{"compound": "trigonal HfSn3SSe7", "space_group": "P3m1", "method": "DFT (LDA)", "theoretical band gap [eV]": 0.29}
{"compound": "rhombohedral ordered Sn0.4Ge0.6S0.4Se0.6", "space_group": "R3m", "system": "-2.25% axial strain along [0001] at fixed cross-section", "method": "HSEsol", "theoretical band gap [eV]": 0.34}
{"compound": "2H-WSe2", "space_group": "P63/mmc", "method": "DD-r2SCANH", "theoretical band gap [eV]": 1.44, "experiment": "band gap 1.2 eV (2H, bulk, indirect)"}
{"compound": "tetragonal Ag3BiTe4", "space_group": "I-42m", "method": "DFT-PBEsol", "theoretical band gap [eV]": 0.00}
{"compound": "epsilon-InSe", "space_group": "P-6m2", "method": "HSE06+D3(BJ)", "theoretical band gap [eV]": 1.17, "experiment": "band gap 1.31 eV (4 K, near-band-edge photoluminescence peak)"}
{"compound": "rhombohedral ordered Mg0.4Cd0.2Zn0.4Se", "space_group": "R3m", "method": "DFT-HSE06", "theoretical band gap [eV]": 2.19}
{"compound": "1T-HfS2", "space_group": "P-3m1", "system": "at 1.5 GPa", "method": "HSE06+D3(BJ)", "theoretical band gap [eV]": 1.63, "experiment": "HfS2 (P-3m1) at ambient pressure: band gap 2.02 eV (300 K, transmittance and thermoreflectance)"}
{"compound": "cubic BaSrFeTaO6", "space_group": "F-43m", "method": "PBE0", "remark": "not the ground state", "theoretical band gap [eV]": 3.58}
{"compound": "CoNi2Si3P6", "space_group": "C2", "method": "DFT-HSE06", "theoretical band gap [eV]": 0.00}
{"compound": "rhombohedral ordered Ca2AsBr0.5I0.5", "space_group": "R-3m", "system": "+1.5% shear, axes [11-20] and [1-100]", "method": "r2SCAN0", "theoretical band gap [eV]": 3.08}
{"compound": "tetragonal TiTa2W3", "space_group": "P4/mmm", "method": "OFR2", "theoretical band gap [eV]": 0.00}
{"compound": "trigonal Ru2Ga2Ge", "space_group": "P-3m1", "method": "HISS", "theoretical band gap [eV]": 0.00}
{"compound": "rhombohedral BeHg2ZnTe4", "space_group": "R3m", "system": "biaxial ε∥ = +1.2%, (10-10) plane", "method": "DFT-PBEsol", "theoretical band gap [eV]": 0.00}
{"compound": "monoclinic ordered GeS0.5Se0.25Te0.25", "space_group": "Cm", "system": "at a pressure of 2 GPa", "method": "B3LYP", "theoretical band gap [eV]": 0.85}
{"compound": "monoclinic InGa2BAs3P", "space_group": "Cm", "method": "DFT (LDA)", "remark": "doubtful: the gap is so narrow that the bands may be crossed or inverted", "theoretical band gap [eV]": 0.02}
{"compound": "orthorhombic ordered CuTe0.5S0.5", "space_group": "Cmc2_1", "method": "DFT-PBEsol", "theoretical band gap [eV]": 0.00}
{"compound": "MgZnI3Br", "space_group": "P1", "method": "SCAN0", "theoretical band gap [eV]": 5.17}
{"compound": "Sr3CaMg2", "space_group": "P4/mmm", "system": "on the lattice of Ba3CaMg2", "method": "DFT-HSE06", "theoretical band gap [eV]": 0.00}
{"compound": "CuInGeTe3Se", "space_group": "P1", "method": "DFT-HSE06", "theoretical band gap [eV]": 1.14}
{"compound": "CsCu2BiCl6", "space_group": "R-3", "system": "at 0.5 GPa", "method": "DFT-HSE06", "theoretical band gap [eV]": 3.54}
{"compound": "zinc-blende strontium telluride", "method": "GW (G₀W₀@r2SCAN)", "theoretical band gap [eV]": 4.33, "experiment": "SrTe (Fm-3m): smallest direct gap 3.6 eV (optical spectroscopy)"}
{"compound": "KNaLi2Te2", "space_group": "P4mm", "method": "DD-r2SCANH", "theoretical band gap [eV]": 3.62}
{"compound": "Hf3Te2", "space_group": "I4/mmm", "system": "+1.5% biaxial strain in the (001) plane", "method": "rVV10", "theoretical band gap [eV]": 0.00}
{"compound": "CrB-type tantalum monoboride", "method": "BEEF-vdW", "theoretical band gap [eV]": 0.00, "experiment": "band gap 0 eV (a metal, no gap)"}